DFT results

[DFT (PBE)] Ti2InB2 (No. 187): volume per atom = 13.1 Å³/atom
[DFT (PBE)] Na3SbO4 (No. 13): volume per atom = 12.8 Å³/atom [experiment: volume = 12.21 Å³/atom (diffraction)]
[HSE06 hybrid DFT] BaYCuS3 (No. 63): volume per atom = 23.2 Å³/atom
[r²SCAN+D4] HfMoO4(TeO3) (No. 146): volume per atom = 18.4 Å³/atom
[r2SCAN meta-GGA] LiAl(SO4)2 (No. 5): volume per atom = 13.6 Å³/atom
[DFT (PBE)] BaHgS2 (No. 26): volume per atom = 28.9 Å³/atom [experiment: volume = 27.86 Å³/atom (296 K, diffraction)]
[r2SCAN meta-GGA] ThMnNiGe2 (P42/mmc): volume per atom = 17.7 Å³/atom
[r2SCAN meta-GGA] Ca3LuCu (Cmcm): volume per atom = 33.8 Å³/atom